Calculated properties

When bcc Fe (-3.6% uniaxial deformation along [001]) is calculated with DFT (PBEsol), the volume per atom is 10.7 Å³ per atom. When unstrained Fe (Im-3m) is measured, the volume is 11.78 Å³/atom (diffraction). We ran rev-vdW-DF2 on MoSeTe in No. 186 and found that its density ρ is 7.355 g/cc and its avg. NN distance r_NN is 2.610 Å. When NaNCO in No. 160 (+2.4% uniaxial deformation along [0001]) is calculated with DFT (PBE) (remark: without LO-TO splitting), the highest Γ-point phonon frequency is 2242 cm-1. When Ga3NO3 in No. 176 (biaxially strained by +1.2% in the (10-10) plane) is calculated with DFT (PBEsol), the volume per atom is 13.2 Å³ per atom. We ran MACE-MPA-0 (machine-learned potential) on Be3Ga in No. 187 (remark: doubtful: it relaxed to a cell whose proportions differ from the given one's by over 8%; without LO-TO splitting) and found that its highest Γ-point phonon frequency is 547 cm-1. We ran PBE0@PBE on Sn2S3Se in P3m1 and found that its calculated VBM–CBM gap is 2.00 eV. When BaSrHfTiO6 in No. 216 (biaxially strained by +1.2% in the (110) plane) is calculated with PET-OMat-S (machine-learned potential), the volume per atom is 13.8 Å³ per atom. When Mg3N2O8 in No. 14 (-1% uniaxial deformation along [001]) is calculated with DFT (PBE) (remark: doubtful), the harmonic average of the effective mass of holes over crystal directions is 6.512 m_e. When VPtTe4 in P2/m (+1.2% biaxial strain in the (001) plane) is calculated with DFT (PBEsol), the volume per atom is 25.2 Å³ per atom. We ran DFT (PBE) on Mo4Cr2B in No. 227 and found that its volume per atom is 13.5 Å³ per atom. When SnPb3Se4 in No. 221 is calculated with HSE06 hybrid DFT, the calculated VBM–CBM gap is 0.00 eV. We ran SevenNet-0 (machine-learned potential) on SrPbGe2O6 in P4/mmm (+2.25% uniaxial strain along [001], other dimensions held) and found that its elastic strain energy is 4.166 meV/atom and its uniaxial stress (+ tensile, − compressive) is 4.904 GPa. When CsCl-type CuZr (biaxially strained by +3% in the (111) plane) is calculated with DFT (PBE), the near-Fermi-level density of states (DOS, window half-width ≈ 0.2 eV) is 1.469 states/eV per atom, the average electron speed at the Fermi level is 2.738 10⁵ m/s, the elastic strain energy is 17.07 meV/atom and the direction-averaged in-plane stress σ_ip (positive for tension) is 5.094 GPa. We ran DFT-LDA on CdZn2O3 in Cm (+0.75% shear strain between [100] and [010]) and found that its elastic strain energy is 0.057 meV/atom and its shear stress is 0.191 GPa. When Pb2ZrSnO6 in No. 99 is calculated with DFT (PBEsol), the volume per atom is 14.1 Å³ per atom. We ran r²SCAN+rVV10 on W3MoSe4Te4 in Pm (+2.4% shear strain between [001] and [010]) and found that its elastic strain energy is 0.604 meV/atom and its shear stress is 0.328 GPa. We ran MACE-MPA-0 (machine-learned potential) on Ni6MgAlC2 in No. 123 and found that its volume per atom is 10.9 Å³ per atom. When Ru2RhNiAl4 in No. 166 (-2% uniaxial deformation along [0001]) is calculated with DFT (PBE), the near-Fermi-level density of states (DOS, window half-width ≈ 0.2 eV) is 0.191 states/eV per atom, the elastic strain energy is 5.184 meV/atom and the uniaxial stress (+ tensile, − compressive) is -6.546 GPa. When CuSn in P6/mmm is calculated with DFT-LDA, the near-Fermi-level density of states (DOS, window half-width ≈ 0.2 eV) is 0.381 states/eV per atom. We ran PET-OMAD-S (machine-learned potential) on SnSi3C2Ge2 in No. 25 (-0.75% uniaxial deformation along [010]) (remark: doubtful: it relaxed to a cell whose proportions differ from the given one's by over 8%) and found that its elastic strain energy is 0.347 meV/atom and its uniaxial stress (+ tensile, − compressive) is -0.886 GPa. We ran DFT (PBEsol) on Zn7SSe6 in No. 44 and found that its cell length a is 3.960 Å, its unit cell dimension b is 27.72 Å, its cell length c is 5.593 Å, its density ρ is 5.212 g/cc, its avg. NN distance r_NN is 2.407 Å and its distance from sulfur to the closest atom in its first coordination shell is 2.332 Å. When cubic SrRuO3 in Pm-3m is calculated with MACE-MPA-0 (machine-learned potential), the softest optical mode frequency at q = 0 (negative if unstable) is 81.06 cm-1. When In2GaP2As in Imm2 is calculated with PET-MAD-S 1.6+D3(BJ) (machine-learned potential), the volume per atom is 24.3 Å³ per atom. We ran SevenNet-l3i5 (machine-learned potential) on Co2PdNi2 in No. 166 (biaxially strained by +2% in the (0001) plane) and found that its elastic strain energy is 10.53 meV/atom and its direction-averaged in-plane stress σ_ip (positive for tension) is 6.747 GPa. We ran PET-OMat-S (machine-learned potential) on Mg5STe4 in No. 160 and found that its G_H is 12.10 GPa, its E_Hill is 32.63 GPa, its c11 is 54.18 GPa, its c12 is 27.54 GPa, its c13 is 23.58 GPa and its c33 is 64.74 GPa. When InGaPAs in P3m1 (at 2 GPa) is calculated with DFT (PBEsol), the softest optical mode frequency at q = 0 (negative if unstable) is 43.70 cm-1. When 3R-CaSi2 in No. 166 is calculated with DFT (PBE), the near-Fermi-level density of states (DOS, window half-width ≈ 0.2 eV) is 0.231 states/eV per atom and the average electron speed at the Fermi level is 4.037 10⁵ m/s. We ran DFT (PBEsol) on Mn3NiZn4 in No. 65 and found that its calculated VBM–CBM gap is 0.00 eV. When Pt6SnSi in No. 123 (at 1.5 gigapascals) is calculated with LAK, the calculated VBM–CBM gap is 0.00 eV. When Zr5NbC3N3 in No. 156 is calculated with DFT (PBE), the volume per atom is 12.3 Å³ per atom. When Ca4Al2Mn2O11 in No. 123 is calculated with DFT (PBE) (remark: not the ground state), the near-Fermi-level density of states (DOS, window half-width ≈ 0.4 eV) is 0.058 states/eV per atom, the near-E_F spin polarization is 69.72 % and the largest local spin magnetic moment μ_spin is 2.259 μ_B. When TiO2 in No. 152 (+1.5% uniaxial deformation along [0001]) is calculated with SCAN, the calculated E_g (direct) is 3.787 eV. Experimentally, unstrained TiO2 (anatase, I41/amd) has a smallest direct gap of 3.98 eV (experiment quoted from earlier work).